We ran GFN1-xTB (tight binding) on In2Al3NP4 (#8) and found that its V/N is 21.2 Å³/atom.
We ran PBEsol on GaBP2 (#115) and found that its V/N is 15.5 Å³/atom.
We ran MACE-MPA-0+D3(BJ) (machine-learned potential) on ordered InSe0.5S0.5 (#6) (-2% uniaxial deformation along [100]) and found that its V/N is 28.3 Å³/atom.
We ran GFN1-xTB (tight binding) on ordered Ga0.875Al0.125As (#156) and found that its V/N is 23.7 Å³/atom.
We ran PET-OMat-S (machine-learned potential) on MgZnO2 (R3m) (at 6 GPa) and found that its V/N is 11.8 Å³/atom.
When Fe2RuNi2 (I4mm) is calculated with PBEsol, the V/N is 11.3 Å³/atom.
We ran PBEsol on SnGe (F-43m) and found that its V/N is 28.8 Å³/atom.
When silicon dioxide (#181) (+3% isotropic strain within the (0001) plane) is calculated with PBEsol, the V/N is 14.1 Å³/atom. As measured, unstrained SiO2 (P6222) has a volume of 13.23 Å³/atom (diffraction).
When ordered Mg0.5Hg0.5Se0.5Te0.5 (#160) is calculated with PET-OMAD-S (machine-learned potential), the V/N is 30.5 Å³/atom.
When HfZr2TaSi4 (Pmmm) (at 1.5 GPa) is calculated with PET-MAD-S 1.6 (machine-learned potential), the V/N is 17.2 Å³/atom.
We ran PET-OMat-S (machine-learned potential) on thallium telluride (Tl2Te5) (#87) and found that its V/N is 37.4 Å³/atom.
We ran revPBE on Ni2NBr (#156) (P = 20 GPa) and found that its V/N is 12.8 Å³/atom.
When NiPtCu6 (Fm-3m) is calculated with EAM (force field), the V/N is 11.6 Å³/atom.
When TbNi4Si (Cmmm) (-0.5% biaxial strain in the (001) plane) is calculated with PBE, the V/N is 13.6 Å³/atom.
When magnesium lanthanum manganese oxide (Mg3LaMn4O12) (#204) is calculated with PBE+U, the V/N is 10.4 Å³/atom.
When In2GaSb3 (C222) is calculated with PBE, the V/N is 34.3 Å³/atom.
When AuAlO2 (P4/mmm) is calculated with PBE+D3(BJ), the V/N is 12.6 Å³/atom.
When Ti4NbN5 (C2/m) (-1% biaxial strain in the (010) plane) is calculated with r2SCAN, the V/N is 9.7 Å³/atom.
When ordered Ta0.5Nb0.5P (#8) is calculated with PET-OMat-S (machine-learned potential), the V/N is 16.0 Å³/atom.
When isoferroplatinum (Pt3Fe) is calculated with revPBE, the V/N is 15.2 Å³/atom. In the lab, it shows a volume of 14.42 Å³/atom (diffraction).
When spinel MgGa2O4 (Fd-3m) is calculated with PBE, the V/N is 10.8 Å³/atom.
We ran PBE on NbCd intermetallic (#51) and found that its V/N is 19.5 Å³/atom.
When w-boron nitride (-1.6% uniaxial deformation along [11-20]) is calculated with PET-OMAD-S (machine-learned potential), the V/N is 5.8 Å³/atom. In experiments on unstrained BN (F-43m), the volume is 5.91 Å³/atom (diffraction).
We ran PBEsol on Ni2WSn intermetallic (#225) and found that its V/N is 13.9 Å³/atom.